We ran PBE0 on La2 Mo1 O6 (space group I4̄2m, No. 121) and found that its calculated E_g (direct) is 6.06 eV, its theoretical density is 5.25 g/cm3 and its E_hull (compound itself excluded from the hull) is 64 meV atom⁻¹. Experiment gives La2 Mo1 O6 (I-42m) a band gap of 3.65 eV (powder, absorption edge from reflection spectrum).